* CoCu3Ni4 (P4/mmm): PBEsol V/N 10.7 A^3/atom
* calcium pyroniobate (Ca2Nb2O7) (C2/m): PBEsol V/N 15.8 A^3/atom [measured: Ca2Nb2O7 (Pna21): volume = 12.73 Å³/atom (293 K, diffraction)]
* chalcopyrite AgGaS2 (I-42d): LDA V/N 20.5 A^3/atom [measured: volume = 21.15 Å³/atom (diffraction)]
* ordered TaGa0.75Al0.25 (Pmm2), +1% [001] uniaxial strain: MACE-MPA-0 (machine-learned potential) V/N 16.4 A^3/atom